rhombohedral Sc₅SbSe₄ (R-3m, rhombohedral); r²SCAN+rVV10; average volume per atom 21.4 Å^3/atom
orthorhombic BaNd₂NiO₅ (Immm, orthorhombic); r²SCAN+U; average volume per atom 14.9 Å^3/atom [experiment: volume = 14.70 Å³/atom (diffraction)]
tetragonal Li₂PbGeS₄ (I-42m, tetragonal); DFT-r2SCAN; average volume per atom 20.9 Å^3/atom
trigonal SrMg₅P₄ (P-3m1, trigonal); r²SCAN+rVV10; average volume per atom 21.1 Å^3/atom